Computed values

Task: estimate the LDA result for Cs2LiIrC6N6 (space group Fm-3m) (+1.2% biaxial strain in the (001) plane).
Answer: volume 18.3 Å³/atom
Measurements on unstrained Cs2LiIrC6N6 (Fm-3m) find a volume of 19.25 Å³/atom (diffraction).

Task: estimate the PBEsol result for Pb2BiNbO6 (space group Pmm2) (at 2 GPa).
Answer: mean electron effective mass 0.50 m_e

Q: What does SevenNet-0 (machine-learned potential) give for ordered Cd$_{0.5}$Zn$_{0.5}$Ga$_2$O$_4$ (space group C2/m, No. 12)?
A: The lowest optical phonon at the zone centre (negative if imaginary) is 66.98 cm⁻¹.

Task: estimate the r2SCAN result for Cu2HgPbTe4 (space group I-42m).
Answer: volume 31.2 Å³/atom